DFT results

With LDA, we obtain for substitutional P on the Te site (site 2 of 2) in HLiTe [No. 26] (25% P) (remark: doubtful) a calculated largest eigenvalue gap in the neighborhood of the Fermi level of 0.580 eV.

With r²SCAN, we obtain for monoclinic MgO4W a calculated largest eigenvalue gap in the neighborhood of the Fermi level of 3.728 eV and a calculated E_LUMO − E_HOMO of 3.728 eV. In experiments on it, the band gap is 4.06 eV (wolframite, monoclinic).

Calculations on a neutral Li interstitial in In3GaAl4N8 [P3m1] (48-atom cell) with HSE06 yield a calculated largest eigenvalue gap in the neighborhood of the Fermi level of 0.611 eV and a calculated E_LUMO − E_HOMO of 0.000 eV.

Calculations on substitutional Na on the Al site in TiSi2-type Al2Ru (3.12% Na) with HSE06 yield a calculated largest eigenvalue gap in the neighborhood of the Fermi level of 0.430 eV and a calculated E_LUMO − E_HOMO of 0.000 eV. In the lab, undoped Al2Ru (Fddd) shows a band gap of 0.3 eV (polycrystal, 95% dense, Arrhenius fit of resistivity above 500 K).

Calculations on substitutional Sn on the Bi site in Bi2ClGdO4 [No. 123] (under -3% of biaxial strain in the (001) plane, 25% Sn) with GGA-PBEsol yield a calculated largest eigenvalue gap in the neighborhood of the Fermi level of 0.445 eV and a calculated E_LUMO − E_HOMO of 0.000 eV. Experimentally, undoped Bi2ClGdO4 (P4/mmm) has a band gap of 2.34 eV (powder, diffuse reflectance).

Calculations on O10Sr4Ti3 [No. 139] with vdW-DF3-opt1 yield a calculated largest eigenvalue gap in the neighborhood of the Fermi level of 1.869 eV and a calculated E_LUMO − E_HOMO of 1.869 eV. Experimentally, O10Sr4Ti3 (I4/mmm) has a band gap of 3.39 eV (film, 49.3 nm, in the basal plane, ellipsometry and reflectivity).

With HSE12s, we obtain for rhombohedral LaAlO3 [R-3c] a calculated largest eigenvalue gap in the neighborhood of the Fermi level of 5.552 eV and a calculated E_LUMO − E_HOMO of 5.552 eV. As measured, it has a band gap of 5.6 eV (perovskite).

Calculations on ordered Cd0.25Zn0.75S0.5Te0.5 [No. 115] with vdW-DF-cx yield a calculated largest eigenvalue gap in the neighborhood of the Fermi level of 1.023 eV and a calculated E_LUMO − E_HOMO of 1.023 eV.

Calculations on BrSbTe [No. 12] with HSE06+D3(BJ) yield a calculated largest eigenvalue gap in the neighborhood of the Fermi level of 1.189 eV and a calculated E_LUMO − E_HOMO of 1.189 eV.

Calculations on C5Si4Ti [No. 44] with DD-r2SCANH yield a calculated largest eigenvalue gap in the neighborhood of the Fermi level of 2.171 eV and a calculated E_LUMO − E_HOMO of 2.171 eV.

Calculations on substitutional Be on the Mg site in As2Mg [No. 98] (1 in 16) with HSE06 yield a calculated largest eigenvalue gap in the neighborhood of the Fermi level of 1.592 eV and a calculated E_LUMO − E_HOMO of 1.592 eV.

Calculations on substitutional Hf on the Y site in KS4SiY [No. 4] (1 in 4) with HSE06 yield a calculated largest eigenvalue gap in the neighborhood of the Fermi level of 2.653 eV, a calculated E_LUMO − E_HOMO of 1.072 eV, a net spin magnetic moment per cell of 1 μ_B and a maximum spin magnetic moment on a single atom of 0.500 μ_B.

With HSE06, we obtain for BaCaSe3Zn [No. 63] a calculated largest eigenvalue gap in the neighborhood of the Fermi level of 2.775 eV and a calculated E_LUMO − E_HOMO of 2.775 eV.

With HSE06, we obtain for substitutional As on the Te site (2-fold site) in Ga2Te3 [No. 109] (1 in 18) a calculated largest eigenvalue gap in the neighborhood of the Fermi level of 0.811 eV, a calculated E_LUMO − E_HOMO of 0.811 eV, a net spin magnetic moment per cell of 1 μ_B and a maximum spin magnetic moment on a single atom of 0.455 μ_B. In experiments on undoped Ga2Te3 (sphalerite, F-43m), the band gap is 1.35 eV (298 K).

With HSE06, we obtain for a neutral N vacancy defect (6-fold site) in Ca3MnN3 [No. 63] (56-atom cell) a calculated largest eigenvalue gap in the neighborhood of the Fermi level of 0.376 eV, a calculated E_LUMO − E_HOMO of 0.376 eV and a maximum spin magnetic moment on a single atom of 2.457 μ_B.

With GGA-PBEsol, we obtain for substitutional Br on the Se site in Al2MgSe4 [No. 121] (1 in 20) a calculated largest eigenvalue gap in the neighborhood of the Fermi level of 1.763 eV and a calculated E_LUMO − E_HOMO of 0.000 eV.